As measured, CoPt (P4/mmm) has a volume of 13.34 Å³/atom (diffraction). Calculations on CoPt in P63/mmc with GGA-PBEsol yield a volume per atom of 13 A^3/atom.
Calculations on CsGeCl₃ in Pm3̄m (in the CsGeBr₃ lattice) with GGA-PBEsol yield a hole effective mass (harmonic mean over directions) of 0.144 m_e, an isotropic shear modulus μ (Hill approximation) of 10.95 GPa, a VRH Young's modulus of 26.55 GPa, an elastic constant C11 of 32.92 GPa and an elastic constant C12 of 6.58 GPa.
Calculations on barium lead tin selenide (BaPbSn₂Se₆) in P4/mmm with SevenNet-l3i5 (machine-learned potential) (remark: without LO-TO splitting) yield a highest optical phonon frequency at Γ of 236 cm⁻¹.
With r²SCAN, we obtain for potassium yttrium tin oxide (KYSn₂O₆) in Amm2 (initial space group Cm) an energy difference ΔE with respect to the Amm2 phase of 0.00 meV atom⁻¹.
Calculations on GaB₂As₃ in Imm2 (biaxially strained by -0.5% in the (001) plane) with PET-OMat-S (machine-learned potential) yield a volume per atom of 17 A^3/atom.
With rVV10, we obtain for 2H-WTe₂ in P6₃/mmc an elastic constant C33 of 50.91 GPa, an elastic constant C44 of 17.20 GPa and a νH of 0.214.
Calculations on an isolated sheet of C (biaxial strain ε∥ = -1.2%) with GGA-PBE (remark: without LO-TO splitting) yield a highest optical phonon frequency at Γ of 1635 cm⁻¹.
Calculations on barium zirconium iron phosphide (BaZrFe₄P₄) in C2/m (biaxially strained by +1.6% in the (100) plane) with GGA-PBE yield a volume per atom of 15 A^3/atom.